Calculated properties

[r2SCAN+D4] trigonal Mg3Zn2CdS3Se3 in P31m, +2.4% uniaxial strain along [0001]: hole mass (harmonic mean over directions) = 0.402 m_e, energy relative to the unstrained cell = 3.174 meV/atom, uniaxial stress, positive in tension = 1.844 GPa
[PBE+U] NaCrMo2O8 in C2/c: largest spin moment on one atom = 2.900 μB
[PBE] rhombohedral lithium aluminum oxide (LiAlO2) in R3m, at 4.5 GPa: volume = 8.8 Å³ per atom [measured: LiAlO2 (P41212) at ambient pressure: volume 10.52 Å³/atom (diffraction)]
[LDA] cubic lithium silver oxide (LiAgO) in F-43m: calculated band gap = 0.00 eV
[vdW-DF2] cubic rubidium potassium cadmium fluoride (RbKCd2F6) in Fm-3m: volume = 18.5 Å³ per atom
[PET-OMAD-S (machine-learned potential)] cubic perovskite SrTiO3, +2% uniaxial strain along [001]: lowest optical phonon at the zone centre (negative if imaginary) = -172.3 cm⁻¹
[PBEsol] hexagonal cesium lithium sulfide (CsLiS) in P63/mmc: mean electron mass = 0.33 electron masses
[RPBE] Y6ScGaN8 in C2/m: calculated smallest direct gap = 0.683 eV
[LDA] monoclinic ordered ZnS0.75Se0.25 in Pm, +1.5% uniaxial strain along [001]: mean electron mass = 0.16 electron masses
[r2SCAN+rVV10] tetragonal Fe-Co-Ag compound Fe2Co3Ag3 in P4mm: density of states within about 0.2 eV of the Fermi level = 0.629 states/eV per atom, largest spin moment on one atom = 3.133 μB
[PBEsol] tetragonal ordered CoGe0.4Si0.6 in P4/mmm, +2.25% biaxial strain in the (001) plane: density of states within about 0.2 eV of the Fermi level = 0.789 states/eV per atom, spin polarisation near the Fermi level = -26.89 %, largest spin moment on one atom = 0.601 μB, energy relative to the unstrained cell = 6.240 meV/atom, mean in-plane stress, positive in tension = 3.178 GPa
[rev-vdW-DF2] K2PbAs2 in Ibam (remark: doubtful: it includes the strain energy of another functional's geometry): energy of formation = -0.25 eV per atom
[rev-vdW-DF2] chalcopyrite CdGeAs2: volume = 25.9 Å³ per atom
[LDA] TiSiO4 in Cmmm, +1.5% biaxial strain in the (001) plane: longest distance from Si to its first shell of neighbours = 1.826 Å, strain normal to the (001) plane = -0.820 %
[LDA+U] orthorhombic manganese nickel fluoride (MnNiF4) in Cmmm (remark: not the ground state): volume = 11.3 Å³ per atom
[optB88-vdW] Ga2AlPAs2 in I-4m2, +2% biaxial strain in the (001) plane: energy relative to the unstrained cell = 6.256 meV/atom, mean in-plane stress, positive in tension = 2.110 GPa
[PET-OMAD-S (machine-learned potential)] orthorhombic ordered Zr0.25Hf0.75Si in Pmm2 (remark: without LO-TO splitting): top optical phonon = 359 cm⁻¹
[optB88-vdW] orthorhombic iridium germanide (IrGe) in Pnma, -0.5% biaxial strain in the (001) plane: volume = 16.3 Å³ per atom [measured: unstrained IrGe (Pnma): volume 15.37 Å³/atom (diffraction)]
[MACE-MPA-0 (machine-learned potential)] Ir2Cu in I4/mmm: volume = 13.8 Å³ per atom
[MACE-MPA-0 (machine-learned potential)] tetragonal lanthanum ruthenium aluminum oxide (La2RuAlO6) in P4/mmm, at 3 GPa: volume = 11.7 Å³ per atom
[PBEsol] AgCuSnSe3 in Cm, -1.5% uniaxial strain along [100]: longest distance from Cu to its first shell of neighbours = 2.414 Å, mean transverse strain = 0.480 %
[PBE] NbMoN2 in P-3m1, +3% uniaxial strain along [0001] (remark: doubtful): energy relative to the unstrained cell = 19.03 meV/atom
[r2SCAN+D3(BJ)] SiBr4 in P21/c, +0.5% biaxial strain in the (100) plane: calculated band gap = 4.66 eV
[PBE+D3] montroydite (HgO) in Pnma, +2.25% shear strain between [001] and [100]: calculated smallest direct gap = 1.640 eV